Q: What does PBEsol give for Pd6CoAl2 in Fmmm (remark: not the ground state)?
A: The lowest zone-centre optic mode frequency (negative when imaginary) is 104.2 cm-1.

Task: estimate the PBEsol result for tetragonal Pt3Sc2Ca in P4/mmm (+1.5% uniaxial strain along [001]).
Answer: V/N 18.5 Å3/atom

Q: What does LDA give for CrTe2 in C2/m (spins up-up-down) (remark: doubtful)?
A: The energy relative to the ferromagnetically initialized state is 40.84 meV per Cr atom.

Q: What does SevenNet-0 (machine-learned potential) give for Cs2LiTiCl6 in P-3m1 (remark: without LO-TO splitting)?
A: The highest phonon wavenumber at q = 0 (without LO–TO splitting) is 295 cm-1.

Task: estimate the r2SCAN result for orthorhombic SnZn2GeAs4 in Ama2.
Answer: ΔHf -0.21 eV/atom

Q: What does HSE12 give for tetragonal cesium tribromocuprate(II) (CsCuBr3) in I4/mmm?
A: The computed bandgap energy is 0.60 eV.
When CsCuBr3 (orthorhombic, face-sharing octahedral dimers, C2221) is measured, the band gap is 1.8 eV (powder, 300 K, diffuse reflectance UV-Vis).

Task: estimate the r2SCANh result for Hg2ZnSeTe2 in P3m1 (at 2 GPa).
Answer: computed bandgap energy 0.22 eV

Task: estimate the evGW0@PBEsol result for orthorhombic SnSiN2 in Ima2.
Answer: computed direct band gap 2.408 eV

Q: What does MS0 give for HfPt6Ge6 in P6/mmm (on the lattice of HfCo6Ge6) (remark: doubtful)?
A: The average DOS within approximately ±0.4 eV of the Fermi level is 0.395 states/eV per atom.

Q: What does evGW0@PBEsol give for Pb4H8N2S2 in C2/c?
A: The computed direct band gap is 2.748 eV.

Task: estimate the SOGGA result for Sr2SiGeH12 in R-3m (-1.2% biaxial strain in the (0001) plane) (remark: doubtful).
Answer: direction-averaged hole mass mh (harmonic mean) 0.607 m₀

Task: estimate the SevenNet-l3i5 (machine-learned potential) result for monoclinic Li3YLa2O6 in C2/m.
Answer: lowest zone-centre optic mode frequency (negative when imaginary) 84.72 cm-1